First-principles data

Compound, Symmetry, System, Theory, Remark, Result, observed
h-Al2Ti, -, -, PBEsol, -, average DOS within approximately ±0.2 eV of the Fermi level 0.445 states/eV per atom, -
Mo4GaC2P, P-6m2, -, PBEsol, -, atomic volume 13 Å^3/atom, -
InAl3P2As2, Cmm2, -, PBEsol, -, calculated VBM–CBM gap 1.3 eV, -
uranous-uranic oxide, Cmmm, relaxed from C222, HSE06, doubtful, calculated VBM–CBM gap 1.6 eV, "U3O8 (Amm2): band gap 1.89 eV (film, UV-vis spectroscopy)"
GaCo6MgC2, Fm-3m, -, PBEsol, -, cell parameter a 7.410 angstrom; density 7.699 g/cm³; mean nearest-neighbour distance 2.006 angstrom; shortest Co–X distance (X in the first shell) 1.853 angstrom; distance from cobalt to the furthest atom in its first coordination sphere 1.853 angstrom, -
C6H8Cl6Cu2N4, P-1, -, PBEsol+DMFT, not the ground state, maximum PM-phase persistent d-shell moment 0.052 μB; largest instantaneous d-electron local moment 0.334 μB; quasiparticle mass enhancement 1/Z 1.010, -
PtSn2Te6, P-3m1, "-3.6% (10-10) biaxial strain, out-of-plane dimension fixed", HSE06, -, calculated VBM–CBM gap 0.0 eV, -
AgLiIn2Te4, I-4, -, r2SCAN, -, calculated minimum direct energy gap 1.250 eV, -
Y2InSc4P7, R-3m, under an applied pressure of 4.5 GPa, PBEsol, -, average DOS within approximately ±0.4 eV of the Fermi level 0.180 states/eV per atom, -
RuTiBa2O6, P4/mmm, "P4/mmm ordering, 67% unlike pairs", r2SCAN, -, average DOS within approximately ±0.4 eV of the Fermi level 0.397 states/eV per atom, -
In4GaP5, I-4, -, r2SCAN+SOC, -, CBM effective mass 0.09 m₀, -
Nb4VRh5, P4/mmm, "+1.5% biaxial strain in the (001) plane, other dimensions held", PBEsol, -, calculated VBM–CBM gap 0.0 eV, -